Simulation summary

Bi3O3ClF2 (#39); DFT (PBE); ΔEf -1.61 eV/atom
FeIr3 (#65); r2SCAN meta-GGA; maximum atomic magnetic moment μ_max 3.26 μB; net magnetization 0.00 T; absolute DOS spin polarization at EF 0.0 %; energy of the lowest non-ferromagnetic order relative to the ferromagnetic state -134 meV per magnetic atom
orthorhombic MnAl6; r2SCAN meta-GGA; maximum atomic magnetic moment μ_max 1.63 μB; net magnetization 0.00 T; absolute DOS spin polarization at EF 0.0 %; energy of the lowest non-ferromagnetic order relative to the ferromagnetic state -39 meV per magnetic atom
Rb2MgSiS4 (#5); r²SCAN+rVV10; net spin moment 0.00 μ_B/atom
K2FeO3 (#63); r²SCAN+U; volume per atom 15.2 Å^3/atom
Mn9Pd10Pb (#123); r2SCAN meta-GGA; mass per unit volume 9.61 g/cm3; cohesion energy 4.11 eV/atom
β-copper(II) pyrophosphate (#12); vdW-DF3-opt2; ΔEf -1.70 eV/atom
SmPd6In (#139); r2SCAN meta-GGA; ΔEf -0.68 eV/atom
LuScAg2Si2 (P-6m2); r2SCAN meta-GGA; mass per unit volume 7.32 g/cm3; cohesion energy 4.38 eV/atom; density of states at the Fermi energy 0.14 per eV per atom
CaTcO3 (#167); r2SCAN meta-GGA; volume per atom 11.7 Å^3/atom; vs experiment: CaTcO3 (Pnma): volume = 11.53 Å³/atom (4 K, diffraction)
Cs4Au2O (C2/m); r2SCAN meta-GGA; ΔEf -0.68 eV/atom
TlPbBiF6 (#44); r2SCAN meta-GGA; ΔEf -2.42 eV/atom
La3Lu4Th4 (#139); r2SCAN meta-GGA; shear modulus 25 GPa; Young modulus 62 GPa
Mn3(BO3)2 (Pnnm); r²SCAN+U; ΔEf -2.36 eV/atom
Sr2RuH6 (Fm-3m); DFT (PBE); ΔEf -0.59 eV/atom
HfCoP (Pnma); r2SCAN meta-GGA; net spin moment 0.00 μ_B/atom